DFT results

BiSbSTe2 (space group R3m) | PBE+D3(BJ) | lattice constant a: 4.212 Å | lattice constant c: 28.84 Å | density: 6.949 g/cm³ | mean distance to the nearest neighbour: 2.944 Å | mean spacing of the layers: 9.614 Å
Cd<sub>2</sub>MgO<sub>5</sub>Zn<sub>2</sub> (space group R3m), Cu<sub>Cd</sub> defect (site 1 of 2), 1 in 6 | GGA-PBE | lattice constant a: 3.361 Å | lattice constant c: 42.13 Å | mean distance from the doped site to its 4 nearest neighbours: 1.989 Å | change in volume per atom: -2.485 %
Se<sub>4</sub>TaW (space group P-6m2), P<sub>Se</sub> defect (next to 3 W), under +0.5% of biaxial strain in the (0001) plane, 1 in 16 | PBE+D3(BJ) | lattice constant a: 3.380 Å | lattice constant c: 12.24 Å | mean distance from the doped site to its 3 nearest neighbours: 2.427 Å | change in volume per atom: -2.112 %
wurtzite SZn (space group P6<sub>3</sub>mc), As<sub>S</sub> defect, 1 in 18 | GGA-PBE | lattice constant a: 3.847 Å | lattice constant c: 6.354 Å | mean distance from the doped site to its 4 nearest neighbours: 2.416 Å | change in volume per atom: 0.839 %
orthorhombic MgN<sub>2</sub>Si, Ga<sub>Si</sub> defect, 1 in 8 | GGA-PBEsol | lattice constant a: 5.341 Å | lattice constant b: 6.485 Å | lattice constant c: 5.019 Å | mean distance from the doped site to its 4 nearest neighbours: 1.915 Å | change in volume per atom: 1.970 %
Ga3NO3 (space group P63/m) | GGA-PBEsol | lattice constant a: 8.242 Å | lattice constant c: 3.109 Å | density: 4.924 g/cm³ | mean distance to the nearest neighbour: 1.854 Å | shortest distance between two atoms: 1.828 Å
Ba<sub>2</sub>O<sub>6</sub>SrW (space group R-3) | r²SCAN | lattice constant a: 6.137 Å | lattice constant c: 14.65 Å
LaRu<sub>3</sub>Si<sub>2</sub> (space group P6/mmm) | GGA-PBE | lattice constant a: 5.689 Å | lattice constant c: 3.610 Å; vs lab value: a = 5.676, c = 3.558 Å (powder XRD at room temperature)
Al<sub>3</sub>B<sub>2</sub>GaP<sub>6</sub> (space group Cm) | GGA-PBE | lattice constant a: 13.71 Å | lattice constant b: 3.611 Å | lattice constant c: 8.767 Å
CoFe<sub>2</sub>Pt (space group Pmm2), Ni<sub>Pt</sub> defect (next to 3 Co, 8 Fe and 3 Pt), 1 in 6 | GGA-PBE | lattice constant a: 2.780 Å | lattice constant b: 5.652 Å | lattice constant c: 9.587 Å | mean distance from the doped site to its 14 nearest neighbours: 2.709 Å | change in volume per atom: -1.537 %
CdHgZnTe3, (010) film, about 9 Å thick ({100} on the underlying tetragonal axes) | GGA-PBE | lattice constant a: 4.572 Å | lattice constant b: 19.53 Å | mean distance to the nearest neighbour: 2.731 Å | height between the outermost atoms: 7.390 Å
Hg<sub>2</sub>Th, (11-20) surface slab, about 7 Å thick | GGA-PBEsol | lattice constant a: 7.401 Å | lattice constant b: 8.363 Å | mean distance to the nearest neighbour: 3.028 Å | height between the outermost atoms: 5.313 Å
2H-SnS2 (space group P-3m1), under -2.4% of biaxial strain in the (0001) plane | PBE+D3(BJ) | lattice constant a: 3.579 Å | lattice constant c: 5.899 Å; vs lab value: unstrained SnS2 (CdI2 type, P-3m1): a = 3.65, c = 5.89 Å
Cu<sub>6</sub>P<sub>5</sub>Sr<sub>2</sub> (space group I4/mmm), As<sub>P</sub> defect (site 3 of 3), 20% As | r²SCAN | lattice constant a: 4.114 Å | lattice constant c: 24.91 Å | mean distance from the doped site to its 5 nearest neighbours: 2.484 Å | change in volume per atom: 2.611 %
Mg<sub>3</sub>O<sub>4</sub>Zn (space group C2/m), Ga<sub>Zn</sub> defect, 1 in 4 | GGA-PBE | lattice constant a: 10.07 Å | lattice constant b: 3.038 Å | lattice constant c: 5.256 Å | mean distance from the doped site to its 6 nearest neighbours: 2.170 Å | change in volume per atom: 1.670 %
BiO<sub>5</sub>P (space group Cc) | GGA-PBE | lattice constant a: 5.214 Å | lattice constant b: 17.95 Å | lattice constant c: 4.548 Å
MoS<sub>2</sub>Se<sub>2</sub>W (space group Pm), N<sub>S</sub> defect (site 3 of 4), 25% N | PBE+D3(BJ) | lattice constant a: 5.517 Å | lattice constant b: 3.188 Å | lattice constant c: 12.55 Å | mean distance from the doped site to its 3 nearest neighbours: 2.000 Å | change in volume per atom: -1.262 %
MoRuN2 (space group P63/mmc) | GGA-PBEsol | lattice constant a: 2.848 Å | lattice constant c: 11.08 Å | density: 9.605 g/cm³ | mean distance to the nearest neighbour: 2.129 Å | shortest distance between two atoms: 2.107 Å
RhCo2NiAl4 (space group P4/mmm) | GGA-PBE | lattice constant a: 2.915 Å | lattice constant c: 11.54 Å | density: 6.561 g/cm³ | mean distance to the nearest neighbour: 2.500 Å | mean distance from Rh to its 14 nearest neighbours: 2.730 Å
MoN<sub>2</sub>Ti (space group P-3m1), C<sub>N</sub> defect, 1 in 18 | GGA-PBEsol | lattice constant a: 2.837 Å | lattice constant c: 5.524 Å | mean distance from the doped site to its 6 nearest neighbours: 2.144 Å | change in volume per atom: 0.438 %
laitakarite (Bi<sub>4</sub>Se<sub>3</sub>), Pb<sub>Bi</sub> defect (next to 6 Se), 25% Pb | rev-vdW-DF2 | lattice constant a: 4.196 Å | lattice constant c: 41.58 Å | mean distance from the doped site to its 6 nearest neighbours: 3.075 Å
MoRu (space group P-6m2) | GGA-PBEsol | lattice constant a: 2.739 Å | lattice constant c: 4.402 Å | density: 11.44 g/cm³ | mean distance to the nearest neighbour: 2.710 Å | shortest distance between two atoms: 2.710 Å
AsIn<sub>2</sub>P (space group P3m1) | GGA-PBE | lattice constant a: 4.284 Å | lattice constant c: 7.044 Å | density: 4.975 g/cm³ | mean distance to the nearest neighbour: 2.610 Å | mean distance from As to its 4 nearest neighbours: 2.657 Å
Cd2Zn2Se3Te (space group Pmm2), P substituting for Se (site 2 of 2), 1 in 12 | GGA-PBE | lattice constant a: 4.215 Å | lattice constant b: 8.531 Å | lattice constant c: 6.160 Å | mean distance from the doped site to its 4 nearest neighbours: 2.413 Å | change in volume per atom: -0.987 %
m-O<sub>2</sub>Zr | GGA-PBE | lattice constant a: 5.190 Å | lattice constant b: 5.243 Å | lattice constant c: 5.379 Å | density: 5.673 g/cm³ | mean distance to the nearest neighbour: 2.094 Å | β of the conventional cell: 99.68 °; vs lab value: a = 5.145, b = 5.208 Å (monoclinic (baddeleyite), on the paper's own axes), density = 5.68 g/cm³ (α)
B<sub>2</sub>C<sub>2</sub>Y (space group P4/mbm) | r²SCAN | lattice constant a: 5.333 Å | lattice constant c: 3.588 Å | density: 4.378 g/cm³ | mean distance to the nearest neighbour: 1.752 Å | mean distance from Y to its 16 nearest neighbours: 2.713 Å; vs lab value: a = 5.351, c = 3.561 Å (powder X-ray diffraction)
HfPdSi (space group Pnma) | GGA-PBE | lattice constant a: 6.615 Å | lattice constant b: 3.903 Å | lattice constant c: 7.618 Å | density: 10.57 g/cm³ | mean distance to the nearest neighbour: 2.582 Å | shortest distance between two atoms: 2.498 Å; vs lab value: a = 6.57, b = 3.874, c = 7.565 Å (diffraction, on the paper's own axes)
GaN, Al<sub>Ga</sub> defect, 1 in 18 | GGA-PBEsol | lattice constant a: 3.179 Å | lattice constant c: 5.178 Å | mean distance from the doped site to its 4 nearest neighbours: 1.900 Å | change in volume per atom: -0.402 %
Cl<sub>2</sub>Li<sub>5</sub>N (space group R-3m), O<sub>N</sub> defect, 1 in 4 | GGA-PBEsol | lattice constant a: 3.605 Å | lattice constant c: 28.41 Å | mean distance from the doped site to its 8 nearest neighbours: 2.099 Å | change in volume per atom: 0.151 %
Ge<sub>3</sub>Si<sub>2</sub>Sn (space group Pmn2<sub>1</sub>) | r²SCAN | lattice constant a: 4.050 Å | lattice constant b: 12.21 Å | lattice constant c: 5.704 Å
δ-MoN (space group P6<sub>3</sub>mc), O<sub>N</sub> defect (site 2 of 2), 1 in 16 | GGA-PBEsol | lattice constant a: 5.677 Å | lattice constant c: 5.651 Å | mean distance from the doped site to its 6 nearest neighbours: 2.225 Å | change in volume per atom: 0.199 %
L12 NbRu3 (space group Pm-3m) | GGA-PBE | lattice constant a: 3.893 Å